Simulation summary

Experiment gives Rb2NaYF6 (Fm-3m) a volume of 17.59 Å³/atom (diffraction). PBE predicts that Rb2NaYF6 (Fm-3m) has a volume of 18.3 Å³/atom.
r2SCAN predicts that O4 Se1 Te1 Th3 (I4mm) has a volume of 19.0 Å³/atom.